Simulation summary

PBEsol predicts that Zr3P4 (I-43d, cubic) has a calculated band gap of 0.00 eV.
HSE06 gives scheelite ScVO4 (+1% (001) biaxial strain) a calculated band gap of 4.06 eV. Experiment gives unstrained ScVO4 (I41/amd) an optical gap of 3.49 eV (77 K, lowest band of the luminescence excitation spectrum).